First-principles data

## monoclinic CuMnV2Te7 in C2
vdW-DF-C09 results
calculated band gap: 0.00 eV

## rhombohedral Hf4Ti3N7 in R-3m, +3% strain applied along the [0001] axis
DFT-r2SCAN results
density of states within about 0.4 eV of the Fermi level: 0.353 states/eV per atom
energy relative to the unstrained cell: 11.12 meV/atom
uniaxial stress, positive in tension: 10.93 GPa

## Mg3ZnO4 in R-3m, +1% uniaxial strain along [11-20], other dimensions held
PBE+D3(BJ) results
calculated band gap: 3.24 eV

## Sr2HfZrO6 in I4/m
DFT-r2SCAN results
calculated smallest direct gap: 4.411 eV

## trigonal TaMo2N3 in P-3m1
DFT-PBE results
density of states within about 0.4 eV of the Fermi level: 0.418 states/eV per atom

## trigonal AgCuCl2 in P3m1, biaxially strained by -1.2% in the (0001) plane
GFN1-xTB (tight binding) results
energy relative to the unstrained cell: 0.995 meV/atom
mean in-plane stress, positive in tension: -0.554 GPa

## Mo3ReS8 in P-6m2, -2.4% biaxial strain in the (0001) plane
PBE+D3(BJ) results
volume: 16.5 Å³ per atom

## NaCaLaBr6 in P312
DFT-PBE results
density: 3.618 g/cm³
mean distance to the nearest neighbour: 2.957 Å
lattice constant a: 7.406 Å
lattice constant c: 6.584 Å
mean distance from the Br site to its 3 nearest neighbours: 2.969 Å

## SnReTe4 in P2/m
MACE-MPA-0 (machine-learned potential) results
remark: doubtful: it includes the strain energy of another functional's geometry
formation energy: 0.00 eV per atom

## orthorhombic TaW2MoP4 in Amm2
PET-OMat-S (machine-learned potential) results
shear modulus (Hill average): 134.1 GPa
Young's modulus (Hill average): 332.5 GPa
Poisson's ratio (Hill average): 0.240
longitudinal speed of sound in a polycrystal: 6.052 km/s
transverse speed of sound in a polycrystal: 3.540 km/s
elastic Debye temperature: 474.9 K

## monoclinic MnCoNi2 in C2/m
LAK results
calculated band gap: 0.00 eV

## trigonal WNb2C3 in P-3m1, P = 10 GPa
DFT-PBE results
volume: 10.7 Å³ per atom

## rhombohedral Gd2SeTe in R-3m
DFT-PBE results
density of states within about 0.2 eV of the Fermi level: 0.909 states/eV per atom
mean Fermi velocity: 2.113 10⁵ m/s
largest spin moment on one atom: 6.856 μB

## ZnIn2SnO6 in P-6m2
DFT-PBEsol results
density: 6.644 g/cm³
mean distance to the nearest neighbour: 2.042 Å
lattice constant a: 3.522 Å
lattice constant c: 11.86 Å
mean distance from the Zn site to its 3 nearest neighbours: 2.034 Å

## monoclinic GeSi3O8 in C2/m, +1% strain applied along the [001] axis
rigid-ion Morse (force field) results
energy relative to the unstrained cell: 0.919 meV/atom
uniaxial stress, positive in tension: 3.358 GPa

## trigonal Al2AsSb in P3m1
DFT-PBE results
lattice constant a: 4.215 Å
lattice constant c: 6.948 Å
density: 3.893 g/cm³
mean distance to the nearest neighbour: 2.544 Å

## Co2PdFe in P21/m, -2.25% biaxial strain in the (001) plane, other dimensions held
DFT-PBEsol results
net magnetic moment: 1.54 μB per atom

## monoclinic KSc2AgO4 in C2/m, -3% strain applied along the [100] axis
DFT-PBEsol results
lattice constant a: 12.08 Å
lattice constant b: 3.179 Å
lattice constant c: 5.545 Å
density: 4.828 g/cm³
mean distance to the nearest neighbour: 2.177 Å
shortest distance from Ag to its first shell of neighbours: 2.425 Å

## Sb4Se3Te3 in C2/m
DFT (LDA) results
volume: 29.0 Å³ per atom

## tetragonal Ba2Sb in I4/mmm
WC results
density of states within about 0.2 eV of the Fermi level: 0.614 states/eV per atom

## orthorhombic CoCuGaSb in Pmc21, biaxially strained by +1% in the (001) plane
DFT-PBEsol results
longest distance from Ga to its first shell of neighbours: 2.595 Å
strain normal to the (001) plane: -1.192 %

## hexagonal WMoS2Se2 in P-6m2, biaxially strained by -3% in the (0001) plane
HSE06@PBE results
calculated band gap: 1.22 eV
measured: WMoS2Se2 (alloy, P63/mmc): optical gap = 1.74 eV (nanostructure, UV-Vis absorbance)

## rhombohedral Ge3BiGaTe6 in R3m, +2.4% equibiaxial strain in (0001), other strain components zero
rev-vdW-DF2 results
mean distance to the nearest neighbour: 2.925 Å
shortest distance from Ge to its first shell of neighbours: 2.856 Å
longest distance from Ge to its first shell of neighbours: 3.246 Å

## cubic SiGe7 in P-43m, biaxially strained by +1.6% in the (111) plane
DFT (LDA) results
volume: 22.1 Å³ per atom

## orthorhombic Ba4Mg2In2Si3Ge in Fmm2, +0.5% strain applied along the [001] axis
optB88-vdW results
density of states within about 0.4 eV of the Fermi level: 0.454 states/eV per atom

## Bi2TiAlO6 in P4/mmm, at 1.5 GPa
DFT-r2SCAN results
change in volume: -0.740 %

## orthorhombic Au2PdIn in Pmmm
rev-vdW-DF2 results
volume: 17.5 Å³ per atom

## tetragonal Sr2TiMnO6 in P4/mmm, +2.4% strain applied along the [110] axis
PET-OMat-S (machine-learned potential) results
remark: not the ground state
energy relative to the unstrained cell: 5.131 meV/atom
uniaxial stress, positive in tension: 5.592 GPa

## monoclinic BaSrTi2O6 in Cm, biaxially strained by +3% in the (001) plane
DFT-r2SCAN results
static dielectric constant: 42.8
measured: unstrained Ba0.5Sr0.5TiO3 (alloy, Pm-3m): static permittivity = 1908 (at 1 kHz)

## monoclinic BaPbZr2O6 in Cm, biaxially strained by -0.75% in the (100) plane
mBJ results
mean electron effective mass: 0.73 electron masses

## As, sheet
DFT-HSE06 results
remark: doubtful: this k-mesh is coarse for a metal
ionization potential: 4.42 eV

## orthorhombic tridymite (SiO2) in C2221
PBE0 results
calculated smallest direct gap: 8.096 eV
measured: SiO2 (P42/mnm): optical gap = 8.75 eV (single crystal, 290 K, optical absorption threshold)